Calculated properties

r²SCAN+U gives MgFe$_{2}$PdO$_{6}$ [No. 146] a largest atomic moment of 3.92 μB and a lead of parallel spins over the best other order of -19 meV per magnetic atom.
r²SCAN+U predicts that FeAsO4 [P2/c] has a largest atomic moment of 3.99 μB, a magnetisation of 0.00 T and a lead of parallel spins over the best other order of -22.6 meV per magnetic atom. Experimentally, FeAsO4 (P21/c) has an ordered moment of 4.01 μB (for Fe, 4.2 K, time-of-flight neutron powder diffraction).
r2SCAN gives V$_{3}$S$_{5}$ [No. 12] (remark: the magnetic order is undecided) a largest atomic moment of 1.55 μB, a magnetisation of 0.01 T and a size of the spin polarisation at Fermi level of 12 %.
r²SCAN+U gives MnCrNbO6 [P42nm] a largest atomic moment of 2.63 μB, a magnetisation of 0.00 T and a lead of parallel spins over the best other order of -4 meV per magnetic atom.
r²SCAN+U predicts that K4NaCaNi6O12 [P1] (remark: the magnetic order is undecided) has a largest atomic moment of 1.62 μB, a magnetisation of 0.03 T and a lead of parallel spins over the best other order of -20.8 meV per magnetic atom.
HSE06 predicts that Ag$_{2}$CuO$_{4}$ [No. 14] has a largest atomic moment of 0.71 μB and a magnetisation of 0.00 T.
r²SCAN+U gives Fe$_{2}$WO$_{6}$ [No. 136] a largest atomic moment of 3.99 μB, a magnetisation of 0.00 T and a lead of parallel spins over the best other order of -96 meV per magnetic atom.
r²SCAN+U gives Ni$_{3}$PdPt$_{2}$O$_{9}$ [No. 158] a largest atomic moment of 1.65 μB, a magnetisation of 0.00 T and a lead of parallel spins over the best other order of -23 meV per magnetic atom.
r²SCAN+rVV10 predicts that BaY$_{5}$P$_{4}$ [No. 164] has a largest atomic moment of 0.23 μB, a magnetisation of 0.00 T, a size of the spin polarisation at Fermi level of 16 % and a lead of parallel spins over the best other order of 25 meV per magnetic atom.
r2SCAN predicts that FePd$_{3}$ [No. 166] has a largest atomic moment of 3.57 μB, a magnetisation of 0.89 T, a size of the spin polarisation at Fermi level of 53 % and a lead of parallel spins over the best other order of 47 meV per magnetic atom. Measurements on FePd3 (AuCu3 type, Pm-3m) find an ordered moment of 2.73 μB (for Fe, literature value, atomic order possibly incomplete). Measurements on FePd3 (Cu3Au type, Pm-3m) find a saturation moment per atom of 1.1 μB (polycrystal, atomically ordered, extrapolated to 0 K, magnetisation).
r2SCAN predicts that BaVO$_{3}$ [No. 194] has a largest atomic moment of 0.84 μB, a magnetisation of 0.18 T, a size of the spin polarisation at Fermi level of 100 % and a lead of parallel spins over the best other order of 33 meV per magnetic atom.
r2SCAN gives WFe$_{2}$B$_{2}$ [No. 65] (remark: the magnetic order is undecided) a largest atomic moment of 1.83 μB, a magnetisation of 0.91 T, a size of the spin polarisation at Fermi level of 27 % and a lead of parallel spins over the best other order of 3 meV per magnetic atom.